orthorhombic C2H6S2 (P212121); r2SCAN+rVV10; hole effective mass mh* harmonically averaged over directions 3.562 m0
OsGaO4 (P21/c); GGA-PBEsol; near-Fermi-level density of states (DOS, window half-width ≈ 0.4 eV) 0.559 states/eV per atom
orthorhombic Ta2NbW5 (Amm2); GGA-PBEsol; computed bandgap energy 0.00 eV
Sm4SbSe3 (I4/mmm), -3% biaxial strain in the (001) plane, other dimensions held; HSE (remark: doubtful: the cells may be in different spin or electronic states, so their differences needn't come from the stated change); near-Fermi-level density of states (DOS, window half-width ≈ 0.2 eV) 0.645 states/eV per atom; spin polarization near EF 99.43 %; max. atomic spin moment ms 5.760 μB
rhombohedral ZrTaV2O6 (R3); MACE-MPA-0 (machine-learned potential); G_Hill 50.31 GPa; E_VRH 137.8 GPa; c11 243.3 GPa; c12 151.6 GPa; c13 147.1 GPa; c33 209.5 GPa
orthorhombic PbSnS2 (Amm2), +1% biaxial strain in the (001) plane; r2SCAN+rVV10; volume per atom 25.1 A^3/atom
rhombohedral CdIrF6 (R-3); optB86b-vdW; near-Fermi-level density of states (DOS, window half-width ≈ 0.2 eV) 0.865 states/eV per atom; spin polarization near EF -97.04 %; max. atomic spin moment ms 0.697 μB
monoclinic C5H8Cl8V2O5 (P21/c); HSE06+D3(BJ); computed bandgap energy 2.10 eV
tetragonal Hf3Ge2 (P4/mbm), +6.75% shear strain between [001] and [110]; GGA-PBEsol; computed bandgap energy 0.00 eV [experimental value: unstrained Hf3Ge2 (P4/mbm): band gap 0 eV (metallic, no gap)]
orthorhombic SRO (Imma); MACE-MPA-0 (machine-learned potential); enthalpy of formation -1.92 eV/atom
La2NiFeSi4 (Amm2); r²SCAN; near-Fermi-level density of states (DOS, window half-width ≈ 0.2 eV) 0.513 states/eV per atom; spin polarization near EF -10.22 %; max. atomic spin moment ms 2.084 μB
rhombohedral UCdO4, +1.5% biaxial strain in the (0001) plane; MACE-MPA-0+D3(BJ) (machine-learned potential); total energy per atom referenced to zero strain 3.428 meV per atom; average of the two in-plane principal stresses (tension taken as positive) 2.800 GPa
tetragonal MnPd8 (I4/mmm), -1.5% biaxial strain in the (110) plane; HSE; magnetization M 0.80 μB per atom
ErNiAs (F-43m); r²SCAN (remark: without LO-TO splitting); ω_max(Γ) 187 cm-1
SrSnO3 (Imma), +2% biaxial strain in the (100) plane; WC (remark: doubtful); hole effective mass mh* harmonically averaged over directions 1.588 m0
rhombohedral Ba2PbRu3O9 (R-3m); r²SCAN; volume per atom 13.5 A^3/atom
cubic FeIr3 (Pm-3m), -0.8% uniaxial strain along [001]; r²SCAN; magnetization M 0.00 μB per atom
monoclinic SrW2Se6 (C2/m); HSEsol; strong optical absorption onset E_onset at 10 μm⁻¹ 1.235 eV; R(589 nm) 33.00 %; n(589 nm) 3.128; 589 nm extinction coefficient 1.279; n(193 nm) 1.691; 193 nm extinction coefficient 1.815
ZnGa2HfO6 (P-6m2); rev-vdW-DF2; volume per atom 11.8 A^3/atom
orthorhombic Ga2In2B2AsSb5 (Pmm2), at 3 GPa; PET-OMAD-S (machine-learned potential); volume per atom 24.1 A^3/atom
tetragonal Cu3SbSe4 (I-42m), -0.75% biaxial strain in the (110) plane; r²SCAN; near-Fermi-level density of states (DOS, window half-width ≈ 0.2 eV) 0.251 states/eV per atom; total energy per atom referenced to zero strain 0.885 meV per atom; average of the two in-plane principal stresses (tension taken as positive) -0.760 GPa
HfZr2Pt4Ge4 (Immm); HISS; computed bandgap energy 0.00 eV
Sr2MnTaO6 (Fm-3m); WC; magnetization M 0.40 μB per atom
orthorhombic ZrNiSb (Cmcm); vdW-DF-cx (remark: doubtful: it includes the strain energy of another functional's geometry); enthalpy of formation -0.45 eV/atom